{"formula": "HfVNi2Ge4", "sg": "P4mm", "xc": "PBEsol", "E_form [eV/atom]": -0.42}
{"formula": "cubic BiAlBa2O6", "sg": "Fm-3m, #225", "xc": "r2SCAN+rVV10", "m_e* [mₑ]": 0.14}
{"formula": "tetragonal HfNb3CN3", "sg": "P4mm, #99", "xc": "AM05", "remark": "doubtful: it includes the strain energy of another functional's geometry", "E_form [eV/atom]": -1.14}
{"formula": "monoclinic GaAgSeTe", "sg": "Cc, #9", "case": "at 1.5 GPa", "xc": "r2SCAN", "wavenumber of the lowest-lying optical phonon at the Brillouin zone centre (negative if imaginary) [cm^-1]": 24.40}
{"formula": "Rh2IrAl3", "sg": "P4/mmm", "xc": "LAK", "cell volume per atom [Å^3/atom]": 13.6}
{"formula": "monoclinic Hf4AsPTe4", "sg": "C2/m, #12", "xc": "rVV10", "cell volume per atom [Å^3/atom]": 26.0}
{"formula": "orthorhombic Cd2PbS3", "sg": "Imm2, #44", "case": "+4.5% uniaxial strain along [001], other dimensions held", "xc": "PBEsol", "wavenumber of the lowest-lying optical phonon at the Brillouin zone centre (negative if imaginary) [cm^-1]": 34.57, "average ε_∞": 6.535, "mean long-wavelength refractive index": 2.556}
{"formula": "NaCl-type SnSe", "xc": "WC", "cell volume per atom [Å^3/atom]": 26.3, "experiment": "volume 27.27 Å³/atom (diffraction)"}
{"formula": "Na2Ni3Se4", "sg": "Fmmm", "xc": "r2SCAN", "density [g/cm^3]": 4.879, "nearest-neighbor distance averaged over all atoms [angstrom]": 2.515, "cell parameter a [angstrom]": 5.538, "lattice constant b [angstrom]": 10.92, "lattice parameter c [angstrom]": 12.11, "average bond length from Ni to its 4 closest atoms [angstrom]": 2.317}
{"formula": "hexagonal AcCsTe2", "sg": "P63/mmc, #194", "xc": "r2SCAN", "cell volume per atom [Å^3/atom]": 46.6}
{"formula": "orthorhombic SnZr2GeO8", "sg": "Cmmm, #65", "xc": "PET-OMAD-S (machine-learned potential)", "cell volume per atom [Å^3/atom]": 11.8}
{"formula": "orthorhombic ordered AlP0.8As0.2", "sg": "Imm2, #44", "xc": "r2SCAN", "remark": "doubtful", "m_e* [mₑ]": 0.32}